* w-BN: r²SCAN theoretical band gap 5.74 eV [measured: BN (hexagonal, P63/mmc): band gap 5.9 eV (direct)]
* Mn3GaN (Pm-3m, No. 221): GGA-PBE magnetic moment 0.58 μB/atom
* Pb4Zn2SeTe5 (Pm, No. 6), -0.8% (010) biaxial strain: GGA-PBE volume 34.2 Å³/atom
* CdAl2SiO6 (P-3m1, No. 164): PBE+D3(BJ) volume 10.9 Å³/atom
* Ta2W2MoN5 (P3m1, No. 156): GGA-PBE (remark: doubtful: it includes the strain energy of another functional's geometry) formation energy -0.53 eV/atom
* Al3Nb3C4 (P3m1, No. 156): r²SCAN (remark: doubtful: the average over energy may be far from the value at the Fermi level itself, and can even change the other way) density of states within about 0.2 eV of the Fermi level 0.531 states/eV per atom
* InVO3 (R32, No. 155): r²SCAN magnetic moment 0.40 μB/atom
* Al2AsP (R3m, No. 160): LDA energy relative to the P3m1 order with 17% unlike pairs 0.059 meV/atom
* HgZn4S3Se2 (R3m, No. 160): PET-MAD-S 1.6+D3(BJ) (machine-learned potential) volume 21.7 Å³/atom
* MgGe2HfO5 (P3m1, No. 156): LDA (remark: doubtful: it includes the strain energy of another functional's geometry) formation energy -2.29 eV/atom
* cassiterite (SnO2): r2SCAN+SOC volume 12.1 Å³/atom [measured: volume 11.92 Å³/atom (diffraction)]
* tetragonal BiOBr, +1.5% [100] uniaxial strain: MACE-MPA-0+D3(BJ) (machine-learned potential) lowest optical phonon at the zone centre (negative if imaginary) 53.30 cm⁻¹
* rutile-type FeF2: mBJ magnetic moment 0.00 μB/atom [measured: FeF2 (amorphous): saturation moment per atom 1.3 μB (film, approximate; saturated at high field, below 21 K, magnetization)]
* YSc2InN4 (P2/m, No. 10), +1.2% (001) biaxial strain: PET-OMAD-S (machine-learned potential) volume 12.5 Å³/atom
* GeBi2Te4, freestanding sheet, uniaxially strained in-plane by +1%, normal to a shortest lattice vector: revPBE (remark: doubtful) ionization potential 4.61 eV
* MoSn2 (P6222, No. 180): r²SCAN shear modulus (Hill average) 80.89 GPa, Young's modulus (Hill average) 202.5 GPa, elastic constant C11 235.9 GPa, elastic constant C12 70.10 GPa, elastic constant C13 86.18 GPa
* LiCrAsI (P3m1, No. 156): MACE-MPA-0 (machine-learned potential) elastic constant C44 11.05 GPa, Poisson's ratio (Hill average) 0.307, longitudinal speed of sound in a polycrystal 3.380 km/s, transverse speed of sound in a polycrystal 1.784 km/s, elastic Debye temperature 210.5 K
* BiCuSeO (P4/nmm): GGA-PBE volume 17.7 Å³/atom
* RbC8 (P6/mmm, No. 191), -3% (0001) biaxial strain: GGA-PBEsol (remark: doubtful: it relaxed to a cell whose proportions differ from the given one's by over 8%) density of states within about 0.2 eV of the Fermi level 0.226 states/eV per atom, energy relative to the unstrained cell 53.93 meV/atom, mean in-plane stress, positive in tension -22.89 GPa
* Al2SeS (P-6m2): PET-OMat-S+D3(BJ) (machine-learned potential) (remark: without LO-TO splitting) highest zone-center phonon 471 cm-1
* SrBi2Mn2O8 (R-3, No. 148): PBE+U formation energy -1.76 eV/atom
* CdZn2O3 (P3m1, No. 156): GGA-PBE elastic constant C44 22.74 GPa, Poisson's ratio (Hill average) 0.378, longitudinal speed of sound in a polycrystal 5.074 km/s, transverse speed of sound in a polycrystal 2.245 km/s, elastic Debye temperature 314.4 K
* Na6LiAgS4 (C2/m): PBE0 theoretical smallest direct gap 4.389 eV
* Cs2CdZnO3 (Pc), +2% biaxial strain in the (100) plane: GGA-PBEsol longest distance from Cs to its first shell of neighbours 3.131 Å, strain normal to the (100) plane -1.746 %
* Sr3HfMn2O9 (P4mm, No. 99), -2.25% (001) biaxial strain: r²SCAN density of states within about 0.4 eV of the Fermi level 0.197 states/eV per atom, largest spin moment on one atom 2.755 μB, energy relative to the unstrained cell 11.46 meV/atom, mean in-plane stress, positive in tension -5.619 GPa
* wurtzite InP: GGA-PBE bulk modulus 60 GPa [measured: InP (F-43m): bulk modulus 71 GPa (from measured elastic constants)]
* Nowotny–Juza LiZnP, +0.5% [001] uniaxial strain: GGA-PBEsol theoretical smallest direct gap 1.639 eV
* K2Bi2Fe2O7 (P-3m1, No. 164): PBE+U magnetic moment 0.00 μB/atom
* MgBe4Au3 (R3, No. 146): GGA-PBEsol density of states within about 0.2 eV of the Fermi level 0.193 states/eV per atom
* KEuPd5Ag5 (Cmm2, No. 35): GGA-PBEsol formation energy -0.16 eV/atom
* In2GaSbAs4 (I-4, No. 82): rev-vdW-DF2 formation energy -0.01 eV/atom
* Cd3HgSe4 (P3m1, No. 156): Stillinger-Weber (force field) (remark: without LO-TO splitting) highest zone-center phonon 257 cm-1